Calculated properties

PET-MAD-S 1.6 (machine-learned potential) run on tetragonal Pb2SnSe2Te (space group I4mm), -0.75% uniaxial strain along [100] finished: volume per atom = 31.4 Å³ per atom
SevenNet-0 (machine-learned potential) run on cubic MnRhCd2 (space group Fm-3m), at 1.5 GPa finished: volume per atom = 17.1 Å³ per atom
CHGNet 0.3.0 (machine-learned potential) run on tetragonal Na3Ag2 (space group P4/mmm), at 2 GPa finished: volume per atom = 23.3 Å³ per atom
MACE-MPA-0 (machine-learned potential) run on monoclinic BaSrTi2O6 (space group Cm), -0.8% biaxial strain in the (010) plane finished: volume per atom = 12.7 Å³ per atom
MACE-MPA-0 (machine-learned potential) run on orthorhombic Li4Mg2SiSn (space group Cmm2), +1% uniaxial strain along [001] finished: volume per atom = 17.7 Å³ per atom
PET-OMat-S (machine-learned potential) run on orthorhombic Fe2Co (space group Fmmm), +1.5% biaxial strain in the (010) plane finished: volume per atom = 11.7 Å³ per atom
SevenNet-l3i5+D3(BJ) (machine-learned potential) run on rhombohedral Ga5P2As3 (space group R3m) finished: volume per atom = 21.6 Å³ per atom
rev-vdW-DF2 run on monoclinic CTe3O (space group Cm) finished: volume per atom = 22.3 Å³ per atom
PET-OMAD-S (machine-learned potential) run on orthorhombic Bi2Al4O9 (space group Pbam), +1% biaxial strain in the (001) plane finished: volume per atom = 12.1 Å³ per atom; vs experiment: unstrained Bi2Al4O9 (Pbam): volume 11.91 Å³/atom (diffraction)
DFT (PBE) run on hexagonal La2Ni2I (space group P-6m2) finished: volume per atom = 26.4 Å³ per atom
PBE+D3(BJ) run on trigonal Bi5AsSe4Te5 (space group P3m1) finished: volume per atom = 29.9 Å³ per atom
r2SCAN meta-GGA run on trigonal Ga6Al2P7As (space group P3m1), +1.5% biaxial strain in the (0001) plane finished: volume per atom = 21.1 Å³ per atom
r2SCAN meta-GGA run on orthorhombic HgSTe4 (space group Pmmn) finished: volume per atom = 33.1 Å³ per atom
DFT (PBEsol) run on trigonal GeSi2 (space group P3m1), -0.8% biaxial strain in the (11-20) plane finished: volume per atom = 20.6 Å³ per atom
DFT (PBE) run on Pd3Co5Si8 (space group Cm) finished: volume per atom = 13.0 Å³ per atom
PBE+D3(BJ) run on rhombohedral NbMoS4 (space group R3m) finished: volume per atom = 17.7 Å³ per atom
rev-vdW-DF2 run on orthorhombic WMo3Te8 (space group Pmm2), -0.8% biaxial strain in the (010) plane finished: volume per atom = 25.1 Å³ per atom
DFT (PBEsol) run on LiNbSe3 (space group P4mm) finished: volume per atom = 27.6 Å³ per atom
DFT (PBE) run on hexagonal Mn6CBi4 (space group P63/mmc) finished: volume per atom = 18.6 Å³ per atom
GFN1-xTB (tight binding) run on rhombohedral In2PAs (space group R3m) finished: volume per atom = 27.2 Å³ per atom
PBE+D3(BJ) run on WAsBr (space group P-6m2) finished: volume per atom = 19.2 Å³ per atom
PET-OMat-S+D3(BJ) (machine-learned potential) run on GeSiO4 (space group Cmmm) finished: volume per atom = 8.7 Å³ per atom
SevenNet-0 (machine-learned potential) run on trigonal Nb2VN3 (space group P-3m1), at 1.5 GPa finished: volume per atom = 10.3 Å³ per atom
PET-OMat-S (machine-learned potential) run on orthorhombic Cu3AsS4, +1.5% biaxial strain in the (001) plane finished: volume per atom = 19.0 Å³ per atom; vs experiment: unstrained Cu3AsS4 (Pmn21): volume 18.37 Å³/atom (diffraction)
PET-OMAD-S (machine-learned potential) run on trigonal Ag5Hg (space group P3m1) finished: volume per atom = 17.4 Å³ per atom
rev-vdW-DF2 run on hexagonal Ti2WMoTe8 (space group P-6m2), +0.8% uniaxial strain along [1-100] finished: volume per atom = 26.4 Å³ per atom
PET-OMat-S (machine-learned potential) run on Pb6S5Se (space group P-3m1), -1.2% biaxial strain in the (0001) plane finished: volume per atom = 27.2 Å³ per atom
DFT (PBEsol) run on 4H-BaRuO3, +2% biaxial strain in the (0001) plane finished: volume per atom = 13.5 Å³ per atom; vs experiment: unstrained BaRuO3 (R-3m): volume 13.78 Å³/atom (diffraction)
DFT (PBE) run on tetragonal Au2InSb (space group P4/mmm) finished: volume per atom = 22.1 Å³ per atom
PET-OMAD-S+D3(BJ) (machine-learned potential) run on trigonal HfZrSe4 (space group P-3m1) finished: volume per atom = 22.5 Å³ per atom
rVV10 run on monoclinic Sn4Ge2Se3Te3 (space group P2/m), at 2 GPa finished: volume per atom = 28.5 Å³ per atom
PBE+D3(BJ) run on Ag2Al2SSe3 (space group P3m1) finished: volume per atom = 23.7 Å³ per atom